Calculated properties

- rhombohedral Ca3MgZrO6 (space group R-3c), (11-20) face: r²SCAN surface energy 0.99 J/m2
- trigonal Na3ScGe2Se6 (space group P-31c): HSE06 calculated least direct gap 2.76 eV, calculated band gap with spin-orbit coupling 2.70 eV
- RbAlO2 (space group Fd-3m), (111) surface, another cut: r²SCAN surface energy 1.07 J/m2
- triclinic Cu2Ti5O11 (space group P-1): r2SCAN+U shear modulus 32 GPa, Young's modulus 83 GPa
- tetragonal La3Bi5O8I8 (space group P4mm), lead replacing bismuth (Pb_Bi): r2SCAN+rVV10, against HSE06's band edges dopant acceptor level above the valence-band top 0.47 eV, defect's deepest level, from the nearer band edge 0.47 eV
- Zn2SiO4 phase II: G₀W₀@r2SCAN (with r2SCAN's spin-orbit coupling added) calculated least direct gap by G0W0 with spin-orbit coupling 5.82 eV, calculated excess of the least direct gap over the band gap by G0W0 with spin-orbit coupling 0.10 eV
- Sr2Pb5Cu2S8 (space group P-1): r²SCAN electronic permittivity by r2SCAN 9.87
- Hf4ZnC3Bi (space group P21/m): r²SCAN volume 16.0 Å³/atom
- half-Heusler YPtSb: r2SCAN+rVV10 volume 23.5 Å³/atom [measured: volume = 23.05 Å³/atom (diffraction)]
- rhombohedral NaAlSnP2 (space group R3m): r2SCAN+rVV10 volume 23.3 Å³/atom
- monoclinic NaSc6HfTa2C6F6 (space group C2/m): r²SCAN formation energy -2.14 eV/atom
- rhombohedral Hf5Hg3N3 (space group R3m): r²SCAN volume 16.0 Å³/atom